monoclinic Fe6O7 (#14) by r²SCAN+U → B_0 171 GPa
cubic Mo2V2LaBa3O12 (#224) by r2SCAN → atomic volume 12.8 Å³ per atom
SrThAs2 (R-3m), (10-14) surface by r²SCAN+rVV10 → surface energy 0.77 J/m2
cubic NiFeMnSi (#216) by phonons alone in PBEsol, with the spins held in order, at 300 K → intrinsic (phonon-limited) resistivity ρ at 300 K 17.38 μΩ cm, electron MFP for e-ph scattering ℓ_e-ph(300 K) 6.9 nm
rhombohedral InNaS2 (#166) by HSE06 → atomic volume 21.0 Å³ per atom [measured: volume = 20.76 Å³/atom (diffraction)]
trigonal Sn2MgTe3 (#164) by r²SCAN+rVV10 → B_0 48 GPa
Cu2Ge (P-62m) by r2SCAN → ⟨ε_2^inter⟩ (λ = 800–2500 nm) 50.0, average 700–1350 nm optical absorption per particle volume for a small spherical nanoparticle in water 2.8 μm² per μm³, average 400–700 nm optical absorption per particle volume for a small spherical nanoparticle in water 17.5 μm² per μm³
cubic BiCoZr (#216) by r2SCAN → shear modulus G 70 GPa, Young's modulus (Y) 178 GPa
Cu2FeAlO4 (P-3m1) by r²SCAN+U → atomic volume 10.7 Å³ per atom
tetragonal InLa2O (#129) by r2SCAN → B_0 59 GPa
cubic Ga12NiHo4 (#229) by linear response in r²SCAN → electron-phonon coupling constant 0.25
cubic NbCdBa2O6 (#225), start: PBEsol by G0W0@PBEsol → G0W0 quasiparticle weight at the Fermi level (PBEsol starting point) 0.54, G0W0 band narrowing at the Fermi level (PBEsol starting point) -1 %, G0W0 occupied bandwidth (PBEsol starting point) 5.11 eV